First-principles data

According to HSEsol, double perovskite barium magnesium tungstate has a formation energy of -2.89 eV per atom.
When PdGd (Cmcm) is measured, the formation enthalpy is -165.2 kJ/mol (powder, direct synthesis calorimetry). At the LAK level, PdGd (#63) shows a formation energy of -0.74 eV per atom.
When PbB4O7 (Pmn21) is measured, the formation enthalpy is -2858 kJ/mol (298 K). According to optB86b-vdW, PbB$_{4}$O$_{7}$ (lead tetraborate) (#31) has a formation energy of -2.39 eV per atom.
As measured, AlN (P63mc) has a formation enthalpy of -318 kJ/mol (hexagonal, 298.15 K). According to PBE0, wurtzite aluminum nitride has a formation energy of -1.52 eV per atom.